Simulation summary

With GGA-PBE, we obtain for Fe (Fm-3m) (remark: doubtful) a near-Fermi-level density of states (DOS, window half-width ≈ 0.2 eV) of 1.608 states/eV per atom, a Fermi-surface average of vF of 3.771 10⁵ m/s, a Voigt–Reuss–Hill shear modulus of 175.3 GPa, an isotropic Young's modulus in the Voigt–Reuss–Hill (VRH) scheme of 436.3 GPa, an elastic stiffness c11 of 425.5 GPa and an elastic stiffness c12 of 214.0 GPa. Experimentally, Fe (Im-3m) has a shear modulus of 82.2 GPa (averaged from the elastic constants by Kröner's method, at room temperature, by resonant ultrasound spectroscopy, on a single crystal). Experimentally, Fe (bcc, Im-3m) has a Young's modulus of 211.4 GPa.

With PBE+D3(BJ), we obtain for AlAuPCl (R3m) a near-Fermi-level density of states (DOS, window half-width ≈ 0.2 eV) of 0.247 states/eV per atom and a Fermi-surface average of vF of 4.512 10⁵ m/s.

With r²SCAN, we obtain for B2 ScAl (Pm-3m) (-1.5% biaxial strain in the (001) plane) a near-Fermi-level density of states (DOS, window half-width ≈ 0.2 eV) of 0.379 states/eV per atom, a Fermi-surface average of vF of 4.925 10⁵ m/s, a strain energy of 1.911 meV/atom and a half-trace of the in-plane stress tensor (compression negative) of -0.996 GPa.

Calculations on Sb (Pm-3m) (at 6 GPa) with GGA-PBEsol yield a near-Fermi-level density of states (DOS, window half-width ≈ 0.2 eV) of 0.452 states/eV per atom and a Fermi-surface average of vF of 16.30 10⁵ m/s.

Calculations on fluorite-type platinum dialuminide (+2% biaxial strain in the (001) plane, other dimensions held) with PBEsol+SOC yield a near-Fermi-level density of states (DOS, window half-width ≈ 0.2 eV) of 0.404 states/eV per atom and a Fermi-surface average of vF of 9.281 10⁵ m/s.

With optB88-vdW, we obtain for Mo₃TaAs₄ (P-6m2) (+2% uniaxial strain along [0001]) a near-Fermi-level density of states (DOS, window half-width ≈ 0.2 eV) of 0.414 states/eV per atom, a strain energy of 5.023 meV/atom and a uniaxial stress (tension positive) of 4.788 GPa.

Calculations on AlRe₂ (I4/mmm) with GGA-PBE yield a near-Fermi-level density of states (DOS, window half-width ≈ 0.2 eV) of 0.450 states/eV per atom and a Fermi-surface average of vF of 4.885 10⁵ m/s.

With r²SCAN, we obtain for NbSi₄C₅ (Imm2) a near-Fermi-level density of states (DOS, window half-width ≈ 0.2 eV) of 0.210 states/eV per atom.

Calculations on GePb2C2 (R3m) with rVV10 yield a near-Fermi-level density of states (DOS, window half-width ≈ 0.2 eV) of 0.378 states/eV per atom.

Calculations on iron monosilicide (FeSi) (P6/mmm) with GGA-PBEsol yield a near-Fermi-level density of states (DOS, window half-width ≈ 0.2 eV) of 0.719 states/eV per atom, a near-EF spin polarization of -61.42 % and a maximum atom-resolved spin moment of 1.160 μB.

With SCAN, we obtain for cobalt monosilicide (CoSi) (Fm-3m) a near-Fermi-level density of states (DOS, window half-width ≈ 0.2 eV) of 0.627 states/eV per atom and a Fermi-surface average of vF of 5.110 10⁵ m/s.

Calculations on PtIrW₂ (Pmm2) with GGA-PBEsol yield a near-Fermi-level density of states (DOS, window half-width ≈ 0.2 eV) of 0.472 states/eV per atom, a Fermi-surface average of vF of 5.366 10⁵ m/s, a Voigt–Reuss–Hill shear modulus of 196.8 GPa, an isotropic Young's modulus in the Voigt–Reuss–Hill (VRH) scheme of 497.1 GPa, a Poisson's ratio (Voigt–Reuss–Hill average) of 0.263 and a polycrystalline longitudinal elastic wave velocity vl of 5.389 km s⁻¹.

Calculations on tungsten diarsenide (WAs₂) (I4/mmm) (on the lattice of WSi2) with GGA-PBEsol yield a near-Fermi-level density of states (DOS, window half-width ≈ 0.2 eV) of 0.529 states/eV per atom and a Fermi-surface average of vF of 7.439 10⁵ m/s.

With r²SCAN, we obtain for Pd₃Ge (Fm-3m) (at 15 GPa) a near-Fermi-level density of states (DOS, window half-width ≈ 0.2 eV) of 0.410 states/eV per atom, a Fermi-surface average of vF of 8.107 10⁵ m/s, an elastic stiffness c11 of 240.9 GPa, an elastic stiffness c12 of 263.4 GPa and an elastic stiffness c44 of 56.70 GPa.

Calculations on In₂NSb (P3m1) with SCAN yield a near-Fermi-level density of states (DOS, window half-width ≈ 0.2 eV) of 0.348 states/eV per atom.

With GGA-PBE, we obtain for ditantalum nitride (Ta₂N) (P-31m) (+2.4% uniaxial strain along [0001]) a near-Fermi-level density of states (DOS, window half-width ≈ 0.2 eV) of 0.367 states/eV per atom and a uniaxial stress (tension positive) of 7.655 GPa.

Calculations on dimanganese arsenide (Mn₂As) (P4/nmm) (spins alternating (110) planes) with PBE+rVV10L yield a near-Fermi-level density of states (DOS, window half-width ≈ 0.2 eV) of 0.657 states/eV per atom, a near-EF spin polarization of 32.51 % and a maximum atom-resolved spin moment of 3.037 μB. In experiments on Mn2As (tetragonal, P4/nmm), the ordered moment is 3.5 μB (for Mn, 290 K, Mn II site).

With GGA-PBEsol, we obtain for C15 V₂Zr (Fd-3m) (+1% biaxial strain in the (110) plane, other dimensions held) a near-Fermi-level density of states (DOS, window half-width ≈ 0.2 eV) of 1.956 states/eV per atom, a strain energy of 3.282 meV/atom and a half-trace of the in-plane stress tensor (compression negative) of 2.947 GPa.

Calculations on Ni₃Co (I4/mmm) (+1% uniaxial strain along [001]) with GGA-PBEsol yield a near-Fermi-level density of states (DOS, window half-width ≈ 0.2 eV) of 1.270 states/eV per atom, a Fermi-surface average of vF of 2.616 10⁵ m/s, a near-EF spin polarization of -74.19 %, a maximum atom-resolved spin moment of 1.728 μB, a strain energy of 0.538 meV/atom and a uniaxial stress (tension positive) of 1.973 GPa. When unstrained Ni3Co (alloy, Fm-3m) is measured, the ordered moment is 1.9 μB (for Co, neutron diffuse scattering).

Calculations on a 2D form of VMoSe₄ with DFT-LDA yield a near-Fermi-level density of states (DOS, window half-width ≈ 0.2 eV) of 0.718 states/eV per atom and a maximum atom-resolved spin moment of 0.000 μB.

With r²SCAN, we obtain for CoRhFe₂ (Cmmm) a near-Fermi-level density of states (DOS, window half-width ≈ 0.2 eV) of 0.653 states/eV per atom, a near-EF spin polarization of -60.76 % and a maximum atom-resolved spin moment of 3.185 μB.

Calculations on GeSi₂C₂Sn (P3m1) with PBE+D3(BJ) yield a near-Fermi-level density of states (DOS, window half-width ≈ 0.2 eV) of 0.126 states/eV per atom.

Calculations on Pt₄GeSi (P-6m2) with r²SCAN yield a near-Fermi-level density of states (DOS, window half-width ≈ 0.2 eV) of 0.428 states/eV per atom.

Calculations on Nb3MoO6 (R3) with r2SCAN+rVV10 yield a near-Fermi-level density of states (DOS, window half-width ≈ 0.2 eV) of 0.605 states/eV per atom.

With DFT-LDA, we obtain for InTi₂C (P6₃/mmc) (at 12 GPa) a near-Fermi-level density of states (DOS, window half-width ≈ 0.2 eV) of 0.288 states/eV per atom.

Calculations on MoWN₂ (P6₃/mmc) (+1.5% uniaxial strain along [0001], other dimensions held) with WC yield a near-Fermi-level density of states (DOS, window half-width ≈ 0.2 eV) of 0.377 states/eV per atom.

With r²SCAN, we obtain for Zr₂N (P4₂/mnm) (on the lattice of Ti2N) a near-Fermi-level density of states (DOS, window half-width ≈ 0.2 eV) of 0.483 states/eV per atom.

Calculations on orthorhombic cobalt monophosphide with LDA (VWN) yield a near-Fermi-level density of states (DOS, window half-width ≈ 0.2 eV) of 0.516 states/eV per atom.

Calculations on B8 FeO (P63/mmc) (+4.5% uniaxial strain along [11-20]) with DFT-LDA yield a near-Fermi-level density of states (DOS, window half-width ≈ 0.2 eV) of 0.888 states/eV per atom, a Fermi-surface average of vF of 1.863 10⁵ m/s and a maximum atom-resolved spin moment of 3.214 μB. Measurements on FeO (Fm-3m) find an ordered moment of 4.03 μB (for Fe, for the composition Fe₀.₉₉O, at 8 K, by neutron diffraction, on a powder).

With DFT-LDA, we obtain for In4N2PSb (Cm) (-1% biaxial strain in the (001) plane) a near-Fermi-level density of states (DOS, window half-width ≈ 0.2 eV) of 0.177 states/eV per atom, a strain energy of 1.010 meV/atom and a half-trace of the in-plane stress tensor (compression negative) of -0.812 GPa.

With GGA-PBE, we obtain for Cu₃SbTe₄ (R3m) (at 1.5 GPa) a near-Fermi-level density of states (DOS, window half-width ≈ 0.2 eV) of 0.566 states/eV per atom.

Calculations on Co₂GeSi (P4/mmm) (at 8 GPa) with GGA-PBE yield a near-Fermi-level density of states (DOS, window half-width ≈ 0.2 eV) of 0.514 states/eV per atom, a near-EF spin polarization of -10.51 % and a maximum atom-resolved spin moment of 0.480 μB.